r2SCAN predicts that Mn<sub>2</sub>FrAs<sub>2</sub> [I4/mmm] has a volume per atom of 27.5 A^3/atom.
HSE06 gives HgBaGeSe<sub>4</sub> [Ama2] a computed minimum direct energy gap of 2.12 eV. When it is measured, the band gap is 2.49 eV (powder).